At the QSGW level, COS [R3m] (at 1 GPa) shows a computed direct gap E<sub>g</sub>,dir of 9.319 eV. At the MS-B86bl level, VAsSiO [Pmma] (remark: doubtful: it includes the strain energy of another functional's geometry) shows a heat of formation of -0.66 eV/atom. According to r2SCAN, Cd2SnO4 [Fddd] has a cell volume per atom of 14.6 Å^3/atom. When Cd2SnO4 (Pbam) is measured, the volume is 12.51 Å³/atom (diffraction). At the TM level, trigonal ZrTaNb [P3m1] (biaxially strained by -3.6% in the (0001) plane) shows a DOS near E<sub>F</sub> (about ±0.2 eV) of 1.288 states/eV per atom, a mean Fermi velocity ⟨v<sub>F</sub>⟩ of 3.093 10⁵ m/s, an E<sub>strain</sub> of 38.15 meV per atom and a mean biaxial stress (tension positive) of -8.512 GPa. According to SCAN, monoclinic Ta<sub>2</sub>NbPO<sub>10</sub> [Cm] (remark: doubtful) has a harmonic average of the effective mass of holes over crystal directions of 1.708 m_e. According to WC, NiAs-type BeTe (at 5 GPa) has a DOS near E<sub>F</sub> (about ±0.2 eV) of 0.164 states/eV per atom and a mean Fermi velocity ⟨v<sub>F</sub>⟩ of 5.916 10⁵ m/s. According to r2SCAN, orthorhombic WIr<sub>2</sub>Co [Amm2] has a density of 18.90 g/cc, an average nearest-neighbor distance of 2.639 Å, a unit-cell parameter a of 4.321 Å, a cell parameter along the b axis of 5.441 Å, a c-axis lattice parameter of 9.376 Å and a min. NN distance for W of 2.635 Å. According to LAK, RuPtPdSi3 [P4mm] has a DOS near E<sub>F</sub> (about ±0.2 eV) of 0.353 states/eV per atom. According to SCAN, tetragonal Mn<sub>2</sub>RuZnC [P4/mmm] (using the Mn<sub>2</sub>CoZnC cell parameters) has a DOS near E<sub>F</sub> (about ±0.2 eV) of 0.405 states/eV per atom, a spin polarization ratio near the Fermi energy of -49.21 % and a largest local magnetic moment (spin contribution) of 3.260 μB. According to LDA, Al8N2P4SbAs [Amm2] (-2.25% uniaxial strain along [001]) has a DOS near E<sub>F</sub> (about ±0.4 eV) of 0.056 states/eV per atom. At the r2SCAN level, tetragonal Ti<sub>3</sub>AuIn<sub>2</sub> [P4/mmm] (biaxially strained by +3% in the (001) plane, cell otherwise fixed) shows an average nearest-neighbor distance of 2.959 Å, a distance from indium to the closest atom in its first coordination shell of 3.053 Å and a longest In bond length in the first coordination shell of 3.069 Å. At the OFR2 level, Mo6RhPd [Pm-3] shows a cell volume per atom of 15.1 Å^3/atom.